Q: What does DFT (PBEsol) give for cubic Al3GaN4 (P-43m) ((001) plane strained biaxially by +1.6%)?
A: The volumetric mass density is 3.958 g/cc, the mean nearest-neighbour (NN) spacing is 1.911 Å, the minimum first-shell coordination distance d_min of Al is 1.904 Å, the maximum first-shell bond length around aluminum is 1.904 Å and the strain component in the direction normal to (001) is -1.820 %.

Task: estimate the DFT (PBE) result for Ru3Nb2N5 (R-3m).
Answer: volumetric mass density 9.095 g/cc, mean nearest-neighbour (NN) spacing 2.161 Å, unit cell dimension a 3.219 Å, lattice constant c 34.13 Å and mean Ru-site bond distance (CN = 6) 2.161 Å

Q: What does DFT (PBE) give for tetragonal SnPb (I-4m2)?
A: The volumetric mass density is 8.732 g/cc, the mean nearest-neighbour (NN) spacing is 3.179 Å, the unit cell dimension a is 6.143 Å, the lattice constant c is 3.285 Å and the mean Pb-site bond distance (CN = 6) is 3.215 Å.

Q: What does DFT (PBEsol) give for cubic ZnBa2TeO6 (Fm-3m) ((001) plane strained biaxially by -2%)?
A: The volumetric mass density is 7.037 g/cc, the mean nearest-neighbour (NN) spacing is 2.131 Å, the minimum first-shell coordination distance d_min of O is 1.942 Å, the maximum first-shell bond length around oxygen is 2.230 Å and the strain component in the direction normal to (001) is 2.625 %.

Q: What does DFT (PBE) give for tetragonal Al3PtLa (I4mm)?
A: The volumetric mass density is 6.683 g/cc, the mean nearest-neighbour (NN) spacing is 2.642 Å, the unit cell dimension a is 4.375 Å, the lattice constant c is 10.77 Å and the mean Pt-site bond distance (CN = 5) is 2.504 Å.

Q: What does DFT (PBEsol) give for Pt4TiSi3 (Pm)?
A: The volumetric mass density is 12.31 g/cc, the mean nearest-neighbour (NN) spacing is 2.412 Å, the unit cell dimension a is 5.747 Å, the lattice parameter b is 3.673 Å, the lattice constant c is 5.848 Å and the cell angle beta (conventional cell) is 94.01 deg.

Q: What does DFT (PBEsol) give for cubic cobalt metal (Im-3m)?
A: The volumetric mass density is 9.233 g/cc, the mean nearest-neighbour (NN) spacing is 2.397 Å, the unit cell dimension a is 2.768 Å and the shortest distance between cobalt and a neighbouring atom is 2.397 Å.
As measured, it has a = 2.827 Å (bcc). As measured, Co (hexagonal, P63/mmc) has a density of 8.8 g/cm³ (293 K).

Q: What does DFT (PBE) give for orthorhombic Ga2WB2 (Imm2)?
A: The volumetric mass density is 8.908 g/cc, the mean nearest-neighbour (NN) spacing is 2.048 Å, the unit cell dimension a is 3.239 Å, the lattice parameter b is 7.111 Å, the lattice constant c is 5.583 Å and the mean W-site bond distance (CN = 10) is 2.533 Å.

Task: estimate the DFT (PBE) result for cubic Sn7Ge (P-43m).
Answer: volumetric mass density 5.389 g/cc, mean nearest-neighbour (NN) spacing 2.782 Å, unit cell dimension a 6.530 Å and mean Sn-site bond distance (CN = 4) 2.842 Å

Q: What does r2SCAN meta-GGA give for BaSrZrTiO6 (Pmmm)?
A: The volumetric mass density is 5.672 g/cc, the mean nearest-neighbour (NN) spacing is 2.169 Å, the unit cell dimension a is 4.090 Å, the lattice parameter b is 5.735 Å, the lattice constant c is 5.741 Å and the mean Zr-site bond distance (CN = 6) is 2.077 Å.

Task: estimate the DFT (PBEsol) result for orthorhombic Al4Cu (Ccce).
Answer: volumetric mass density 3.445 g/cc, mean nearest-neighbour (NN) spacing 2.442 Å, lattice parameter b 10.86 Å and mean Cu-site bond distance (CN = 8) 2.464 Å

Task: estimate the DFT (PBE) result for monoclinic CuZrHfP (P2_1/m).
Answer: volumetric mass density 8.936 g/cc, mean nearest-neighbour (NN) spacing 2.522 Å, unit cell dimension a 5.276 Å, lattice parameter b 3.640 Å, lattice constant c 7.516 Å and cell angle beta (conventional cell) 110.3 deg

Q: What does r2SCAN meta-GGA give for tetragonal AlAg2Li (P4/mmm) (33% unlike-species pairs, P4/mmm ordering)?
A: The volumetric mass density is 6.691 g/cc and the mean nearest-neighbour (NN) spacing is 2.716 Å.

Q: What does DFT (PBEsol) give for tetragonal Nb2ZrBa3O9 (P4/mmm)?
A: The volumetric mass density is 6.601 g/cc, the mean nearest-neighbour (NN) spacing is 2.218 Å, the unit cell dimension a is 4.117 Å, the lattice constant c is 12.37 Å and the mean Nb-site bond distance (CN = 6) is 2.049 Å.

Task: estimate the DFT (PBEsol) result for tetragonal Ta3W (P4/mmm).
Answer: volumetric mass density 17.70 g/cc, mean nearest-neighbour (NN) spacing 2.808 Å, unit cell dimension a 4.588 Å, lattice constant c 3.240 Å and mean Ta-site bond distance (CN = 8) 2.808 Å

Task: estimate the DFT (PBE) result for monoclinic Al4PAs2Sb (Cm).
Answer: volumetric mass density 3.503 g/cc, mean nearest-neighbour (NN) spacing 2.458 Å, unit cell dimension a 13.59 Å, lattice parameter b 4.099 Å, lattice constant c 7.097 Å and cell angle beta (conventional cell) 100.0 deg

Q: What does DFT-LDA give for hexagonal Pd5La (P6/mmm)?
A: The volumetric mass density is 10.62 g/cc, the mean nearest-neighbour (NN) spacing is 2.709 Å, the unit cell dimension a is 5.257 Å, the lattice constant c is 4.383 Å and the mean La-site bond distance (CN = 18) is 3.293 Å.
When it is measured, a = 5.3, c = 4.431 Å (diffraction).

Q: What does DFT (PBEsol) give for tetragonal NbVO4 (P-4m2)?
A: The volumetric mass density is 5.866 g/cc, the mean nearest-neighbour (NN) spacing is 1.963 Å, the unit cell dimension a is 3.419 Å, the lattice constant c is 5.033 Å and the mean V-site bond distance (CN = 4) is 1.971 Å.

Q: What does DFT (PBEsol) give for orthorhombic InAuCoZr2 (Cmmm)?
A: The volumetric mass density is 10.09 g/cc, the mean nearest-neighbour (NN) spacing is 2.659 Å, the unit cell dimension a is 10.36 Å, the lattice parameter b is 10.68 Å, the lattice constant c is 3.291 Å and the mean Co-site bond distance (CN = 9) is 2.678 Å.

Q: What does DFT (PBEsol) give for rhombohedral Zr3Al4C6 (R-3m)?
A: The volumetric mass density is 4.824 g/cc, the mean nearest-neighbour (NN) spacing is 2.122 Å, the unit cell dimension a is 3.326 Å, the lattice constant c is 48.92 Å and the mean Zr-site bond distance (CN = 6) is 2.351 Å.

Q: What does PBE+D3(BJ) give for InB5P6 (Amm2)?
A: The volumetric mass density is 2.915 g/cc, the mean nearest-neighbour (NN) spacing is 1.898 Å, the unit cell dimension a is 6.838 Å, the lattice parameter b is 3.297 Å, the lattice constant c is 17.92 Å and the mean In-site bond distance (CN = 3) is 2.281 Å.

Q: What does DFT (PBE) give for cubic DyBaSrSbO6 (F-43m)?
A: The volumetric mass density is 6.628 g/cc, the mean nearest-neighbour (NN) spacing is 2.227 Å, the unit cell dimension a is 8.465 Å and the mean Ba-site bond distance (CN = 12) is 2.995 Å.

Q: What does DFT (PBEsol) give for monoclinic Zr3HfS8 (Pm)?
A: The volumetric mass density is 4.998 g/cc, the mean nearest-neighbour (NN) spacing is 2.548 Å, the unit cell dimension a is 6.499 Å, the lattice parameter b is 3.744 Å, the lattice constant c is 9.676 Å and the cell angle beta (conventional cell) is 90.03 deg.

Q: What does DFT (PBEsol) give for monoclinic AlGa3P4 (Cm)?
A: The volumetric mass density is 3.700 g/cc, the mean nearest-neighbour (NN) spacing is 2.355 Å, the unit cell dimension a is 14.29 Å, the lattice parameter b is 3.841 Å, the lattice constant c is 6.650 Å and the cell angle beta (conventional cell) is 117.7 deg.

Q: What does DFT (PBE) give for tetragonal TaHf (P4/mmm)?
A: The volumetric mass density is 14.66 g/cc, the mean nearest-neighbour (NN) spacing is 2.960 Å, the unit cell dimension a is 2.960 Å, the lattice constant c is 4.648 Å and the mean Hf-site bond distance (CN = 12) is 3.071 Å.

Q: What does DFT (PBEsol) give for tetragonal technetium(IV) oxide (I4_1/amd)?
A: The volumetric mass density is 5.931 g/cc, the mean nearest-neighbour (NN) spacing is 1.969 Å, the unit cell dimension a is 3.786 Å, the lattice constant c is 10.15 Å and the shortest distance between technetium and a neighbouring atom is 1.969 Å.
Measurements on TcO2 (P21/c) find a density of 6.9 g/cm³.

Q: What does DFT (PBEsol) give for ZrWSi2 (Pmmm)?
A: The volumetric mass density is 8.736 g/cc, the mean nearest-neighbour (NN) spacing is 2.625 Å, the unit cell dimension a is 3.474 Å, the lattice parameter b is 3.936 Å, the lattice constant c is 4.605 Å and the mean W-site bond distance (CN = 12) is 2.846 Å.

Task: estimate the DFT (PBEsol) result for TiVO4 (Cmmm).
Answer: volumetric mass density 4.500 g/cc, mean nearest-neighbour (NN) spacing 1.918 Å, unit cell dimension a 6.436 Å, lattice parameter b 6.498 Å, lattice constant c 2.873 Å and mean V-site bond distance (CN = 6) 1.917 Å

Q: What does r2SCAN meta-GGA give for trigonal Zn5MgSTe5 (P3m1)?
A: The volumetric mass density is 5.075 g/cc, the mean nearest-neighbour (NN) spacing is 2.583 Å, the unit cell dimension a is 4.271 Å, the lattice constant c is 21.15 Å and the mean Mg-site bond distance (CN = 4) is 2.735 Å.

Task: estimate the DFT (PBEsol) result for CSiO4 (P21).
Answer: volumetric mass density 2.913 g/cc, mean nearest-neighbour (NN) spacing 1.457 Å, unit cell dimension a 4.478 Å, lattice parameter b 4.268 Å, lattice constant c 6.210 Å and cell angle beta (conventional cell) 90.23 deg

Task: estimate the rev-vdW-DF2 result for hexagonal SnMgS2 (P-6m2).
Answer: volumetric mass density 2.938 g/cc, mean nearest-neighbour (NN) spacing 2.509 Å, unit cell dimension a 4.025 Å, lattice constant c 16.69 Å and mean Mg-site bond distance (CN = 3) 2.337 Å

Task: estimate the DFT (PBEsol) result for tetragonal In7As6Sb (I-4m2).
Answer: volumetric mass density 5.599 g/cc, mean nearest-neighbour (NN) spacing 2.656 Å, unit cell dimension a 4.360 Å, lattice constant c 42.91 Å and mean In-site bond distance (CN = 4) 2.665 Å